DFT results

DFT-PBEsol predicts that SrAgBi [P6$_3$/mmc] has an average volume per atom of 29.0 Å3/atom. As measured, SrAgBi (P63/mmc) has a volume of 29.10 Å³/atom (diffraction).
DFT (r2SCAN) predicts that Au5Ga [P63/mcm] has a total magnetic moment per atom of 0.00 μ_B/atom.
PBE predicts that NiO/MnO/Ag(100) under 2% tensile strain has a φ of 4.13 eV, an ordering energy of 42.2 meV, an overlayer stress of 3.19 N/m and a work of separation of 0.586 J/m^2.
DFT (r2SCAN) gives Hg$_2$Zr$_5$N$_4$ [R-3m] an average volume per atom of 14.8 Å3/atom.
PBEsol gives Si: silicon with 1 As and 1 C added, and 3 Si removed, structure 4031ce an energy relative to the initial configuration of -0.44 eV.
PET-MAD (on structures that it relaxed, not DFT) predicts that In$_2$Hf$_2$Nb$_2$N$_3$(0001) surface [R-3m] has a MLIP activation barrier E$_a$ for H$_2$ dissociation from the gas phase at MLIP-optimized geometries of 0.81 eV and an activation energy for H$_2$* dissociation (ML potential energies and geometries) of 0.89 eV.
DFT (r2SCAN) predicts that CeNiC2 [Amm2] has a volumetric mass density of 7.02 g/cm3, an energy above the lowest-energy combination of other phases of -46 meV atom⁻¹ and a cohesive energy E$_c$ of 6.30 eV per atom.
r2SCAN+rVV10 gives Ba$_3$PdO(101) surface [Pnma] an E$_{surf}$ of 0.57 J/m^2.
PBEsol gives Al2O3: the α-Al2O3(0001) surface with 2 Al and 2 F added, and 1 O removed, structure 4576d5 an energy relative to the initial configuration of -1.09 eV.
DFT (r2SCAN) gives ZrAu$_2$Zn(211) surface [Fm-3m] an E$_{surf}$ of 1.44 J/m^2.
r2SCAN+rVV10 gives a (001)-oriented BaTh3Ir2Pt2 surface [No. 59] a workfunction of 2.37 eV.
DFT (r2SCAN) predicts that zirconyl sulfate [C2/c] has a ΔH$_f$ of -2.36 eV per atom.